Calculated properties

With rev-vdW-DF2, we obtain for V₇Sn (I4/mmm) a mean atomic volume of 14.4 Å³ per atom. Calculations on Ca2Ga2O5 (Ima2) (-2% biaxial strain in the (001) plane) with GGA-PBEsol yield a mean atomic volume of 11.8 Å³ per atom. Calculations on Zr₂VTe₄ (P-1) with GGA-PBEsol yield a mean atomic volume of 24.7 Å³ per atom. With SevenNet-l3i5+D3(BJ) (machine-learned potential), we obtain for Si20H46N2O2Zn2 (P-1) (remark: doubtful: it relaxed to a cell whose proportions differ from the given one's by over 8%) a mean atomic volume of 12.7 Å³ per atom. With LDA, we obtain for GaSH (P1) a mean atomic volume of 17.5 Å³ per atom. With MACE-MPA-0 (machine-learned potential), we obtain for TaAg₈ (I4/mmm) (under 6 GPa) a mean atomic volume of 17.2 Å³ per atom. With r²SCAN, we obtain for KNaCu₂S₂ (Cm) (Cm ordering, 64% unlike pairs) a mean atomic volume of 19.8 Å³ per atom. Calculations on BaSrSc4O8 (P-31m) with rigid-ion Morse (force field) yield a mean atomic volume of 17.4 Å³ per atom. Calculations on RbTe (Pbam) (+0.8% uniaxial strain parallel to [100]) with MACE-MPA-0 (machine-learned potential) yield a mean atomic volume of 43.2 Å³ per atom. Calculations on MgGeO₃ (R3) (under biaxial strain of -3.6% in the (0001) plane) with PET-OMAD-S+D3(BJ) (machine-learned potential) yield a mean atomic volume of 9.0 Å³ per atom. Experiment gives unstrained MgGeO3 (C2/c) a volume of 10.88 Å³/atom (293 K, diffraction). With PET-MAD-S 1.6 (machine-learned potential), we obtain for TiNbZn₄ (F-43m) (under biaxial strain of -1.5% in the (001) plane) a mean atomic volume of 14.3 Å³ per atom. Calculations on SrWF6 (R-3m) with MACE-MPA-0 (machine-learned potential) yield a mean atomic volume of 14.6 Å³ per atom. Calculations on YNi₂TaO₆ (R3) with HSE yield a mean atomic volume of 11.4 Å³ per atom. Calculations on CH₄N₂Se (P4/nmm) with rev-vdW-DF2 yield a mean atomic volume of 12.0 Å³ per atom. Calculations on Hg2GeTe4 (I-42m) with PET-OMAD-S (machine-learned potential) yield a mean atomic volume of 33.6 Å³ per atom. With r2SCAN+rVV10, we obtain for Ni5SnS2 (I4/mmm) a mean atomic volume of 14.2 Å³ per atom. Calculations on Sc₂Ni₂O₇ (Fd-3m) with r²SCAN yield a mean atomic volume of 9.7 Å³ per atom. Calculations on wolframite-type NiMoO₄ (+1.6% uniaxial strain parallel to [010]) with r²SCAN yield a mean atomic volume of 10.6 Å³ per atom. With LDA, we obtain for CuGa₂Te₄ (I-42m) (I-42m symmetry prior to optimization) a mean atomic volume of 27.1 Å³ per atom. Calculations on TiMnCo₄ (F-43m) with LDA yield a mean atomic volume of 11.2 Å³ per atom. With r²SCAN, we obtain for TiRu₂MoN₄ (P-3m1) (under 3 GPa) a mean atomic volume of 9.9 Å³ per atom. With r²SCAN, we obtain for GeMg4O5 (I4/mmm) a mean atomic volume of 10.2 Å³ per atom. Calculations on TaVNi₆ (Pmm2) (under biaxial strain of +3.6% in the (010) plane) with GGA-PBEsol yield a mean atomic volume of 11.9 Å³ per atom. With GGA-PBEsol, we obtain for Mg₂HfZrIr₂Ga₂ (P-4m2) a mean atomic volume of 16.8 Å³ per atom. Calculations on Fe₂AgMg₃ (P4/mmm) with MACE-MPA-0 (machine-learned potential) yield a mean atomic volume of 16.3 Å³ per atom. With r²SCAN, we obtain for Sc₆IrCo₅ (Cmmm) (+3% uniaxial strain parallel to [001]) (remark: doubtful) a mean atomic volume of 15.9 Å³ per atom. With PET-MAD-S 1.6+D3(BJ) (machine-learned potential), we obtain for ScOI (C2/m) a mean atomic volume of 22.1 Å³ per atom. Calculations on Sn5Pb3Si2 (Imm2) (-1.5% biaxial strain in the (010) plane) with r²SCAN yield a mean atomic volume of 33.1 Å³ per atom. With GGA-PBEsol, we obtain for Ti₄FeAu₃ (P4/mmm) (under biaxial strain of +0.75% in the (110) plane) a mean atomic volume of 15.4 Å³ per atom. With r²SCAN, we obtain for Sn₃Ge₃Si₂ (R3m) a mean atomic volume of 26.5 Å³ per atom. With SOGGA, we obtain for TaRh (Pmma) a mean atomic volume of 15.3 Å³ per atom. With GGA-PBEsol, we obtain for Pb₃SnS₄ (Pm-3m) a mean atomic volume of 25.2 Å³ per atom.